First-principles data

At the r2SCAN, harmonic level, Nb2BaO4 (space group #57) shows a min ω_opt(Γ) (r2SCAN, < 0 if imaginary) of 33 cm^-1, a r2SCAN wavenumber of the highest optical mode at Γ excluding the non-analytical term of 682 cm^-1, a lowest wavenumber of the cell-doubling phonons calculated with r2SCAN (negative if imaginary) of 20 cm^-1, a softest unstable phonon frequency calculated with the r2SCAN functional (negative, or 0 if there is none) of 0 cm^-1, a maximum phonon frequency (r2SCAN) of 682 cm^-1 and an average phonon frequency (r2SCAN) of 352 cm^-1.
At the r2SCAN+rVV10, harmonic level, In2CsTe4 (space group #2) shows a min ω_opt(Γ) (r2SCAN, < 0 if imaginary) of 21 cm^-1, a r2SCAN wavenumber of the highest optical mode at Γ excluding the non-analytical term of 196 cm^-1, a lowest wavenumber of the cell-doubling phonons calculated with r2SCAN (negative if imaginary) of 10 cm^-1, a softest unstable phonon frequency calculated with the r2SCAN functional (negative, or 0 if there is none) of 0 cm^-1, a maximum phonon frequency (r2SCAN) of 198 cm^-1 and an average phonon frequency (r2SCAN) of 90 cm^-1.
At the r2SCAN, harmonic level, TiTaPd6 (space group P63/mmc) shows a min ω_opt(Γ) (r2SCAN, < 0 if imaginary) of 56 cm^-1, a r2SCAN wavenumber of the highest optical mode at Γ excluding the non-analytical term of 235 cm^-1, a lowest wavenumber of the cell-doubling phonons calculated with r2SCAN (negative if imaginary) of 40 cm^-1, a softest unstable phonon frequency calculated with the r2SCAN functional (negative, or 0 if there is none) of 0 cm^-1, a maximum phonon frequency (r2SCAN) of 236 cm^-1 and an average phonon frequency (r2SCAN) of 147 cm^-1.
At the r2SCAN+rVV10, harmonic level, Ag4Ba3 (space group #71) shows a min ω_opt(Γ) (r2SCAN, < 0 if imaginary) of 36 cm^-1, a r2SCAN wavenumber of the highest optical mode at Γ excluding the non-analytical term of 136 cm^-1, a lowest wavenumber of the cell-doubling phonons calculated with r2SCAN (negative if imaginary) of 20 cm^-1, a softest unstable phonon frequency calculated with the r2SCAN functional (negative, or 0 if there is none) of 0 cm^-1, a maximum phonon frequency (r2SCAN) of 141 cm^-1 and an average phonon frequency (r2SCAN) of 74 cm^-1.
According to r2SCAN+rVV10, harmonic, ZnLu2Se4 (space group #186) has a min ω_opt(Γ) (r2SCAN, < 0 if imaginary) of 38 cm^-1, a r2SCAN wavenumber of the highest optical mode at Γ excluding the non-analytical term of 255 cm^-1, a lowest wavenumber of the cell-doubling phonons calculated with r2SCAN (negative if imaginary) of 24 cm^-1, a softest unstable phonon frequency calculated with the r2SCAN functional (negative, or 0 if there is none) of 0 cm^-1, a maximum phonon frequency (r2SCAN) of 257 cm^-1 and an average phonon frequency (r2SCAN) of 133 cm^-1.
According to r2SCAN, harmonic, Ba2YNbO6 (space group Fm-3m) has a min ω_opt(Γ) (r2SCAN, < 0 if imaginary) of -79 cm^-1, a r2SCAN wavenumber of the highest optical mode at Γ excluding the non-analytical term of 808 cm^-1, a lowest wavenumber of the cell-doubling phonons calculated with r2SCAN (negative if imaginary) of -21 cm^-1, a softest unstable phonon frequency calculated with the r2SCAN functional (negative, or 0 if there is none) of -79 cm^-1, a maximum phonon frequency (r2SCAN) of 808 cm^-1 and an octahedral rotation mode frequency (r2SCAN, negative means imaginary) of -79 cm^-1. When Ba2YNbO6 (Fm-3m) is measured, the highest zone-centre phonon is 806 cm⁻¹ (powder, Raman).
At the r2SCAN, harmonic level, Ir2La2CsSi7 (space group #63) shows a min ω_opt(Γ) (r2SCAN, < 0 if imaginary) of 23 cm^-1, a r2SCAN wavenumber of the highest optical mode at Γ excluding the non-analytical term of 371 cm^-1, a lowest wavenumber of the cell-doubling phonons calculated with r2SCAN (negative if imaginary) of 7 cm^-1, a softest unstable phonon frequency calculated with the r2SCAN functional (negative, or 0 if there is none) of 0 cm^-1, a maximum phonon frequency (r2SCAN) of 412 cm^-1 and an average phonon frequency (r2SCAN) of 198 cm^-1.
At the r2SCAN, harmonic level, Ir2CaSi2 (space group #62) shows a min ω_opt(Γ) (r2SCAN, < 0 if imaginary) of 35 cm^-1, a r2SCAN wavenumber of the highest optical mode at Γ excluding the non-analytical term of 467 cm^-1, a lowest wavenumber of the cell-doubling phonons calculated with r2SCAN (negative if imaginary) of 28 cm^-1, a softest unstable phonon frequency calculated with the r2SCAN functional (negative, or 0 if there is none) of 0 cm^-1, a maximum phonon frequency (r2SCAN) of 467 cm^-1 and an average phonon frequency (r2SCAN) of 219 cm^-1.